First-principles data

DFT (PBE) gives the point defect Pt$_{Ni}$ (site 1 of 3) in monoclinic PdNi$_3$Si$_4$ in Pm, monoclinic (16.7% Pt substitution) a lattice parameter along the a axis of 5.364 angstrom, a lattice parameter b of 3.400 angstrom, a c lattice constant of 5.864 angstrom, an average distance from the dopant site to its 10 nearest neighbors of 2.623 angstrom and a lattice volume change on a per-atom basis of 3.182 %.
DFT (PBEsol) gives ScHfCu2 in P4/mmm a lattice parameter along the a axis of 3.194 angstrom, a c lattice constant of 6.461 angstrom, a theoretical density of 8.829 g/cm^3, a mean NN distance of 2.763 angstrom and a shortest interatomic distance of 2.748 angstrom.
DFT (r2SCAN) predicts that a (001) slab of tetragonal scheelite BiVO$_4$ (11.6 Å thin film) has an E$_{vac}$ − E$_{VBM}$ of 7.46 eV.
DFT (PBEsol) gives a film with its surfaces parallel to the (100) planes of Y$_2$Sc$_3$N$_5$ (approx. thickness: 10 Å, orientation: {211} (parent cubic basis)) a calculated E$_{gap}$ of 0.30 eV.
DFT (PBE) gives tetragonal ordered Sr$_{1.5}$Ca$_{0.5}$PbTiO$_6$ in P-4, tetragonal (remark: doubtful: it includes the strain energy of another functional's geometry) a ΔH$_{mix}$ relative to Sr$_2$PbTiO$_6$ (I4/m) and Ca$_2$PbTiO$_6$ (I4/m) of 2.207 meV atom⁻¹.
Experimentally, WS2 (R3m) has an ionisation energy of 5.74 eV (film, 1 layer). HSE03 predicts that an atomically thin sheet of 3R-WS$_2$ (2 layers thick) (remark: doubtful) has an E$_{vac}$ − E$_{VBM}$ of 5.52 eV.
In experiments on SnO2 (P42/mnm), the ionisation energy is 8.6 eV. HSEsol predicts that a (0001) slab of trigonal SnO$_2$ in P3$_2$21, trigonal (10.4 Å thin film) has an E$_{vac}$ − E$_{VBM}$ of 8.63 eV.
DFT (PBE) gives a neutral Si vacancy in tetragonal SiS2 in I-42d (24-atom cell, Si-rich) a ΔE$_f$ of 4.61 eV.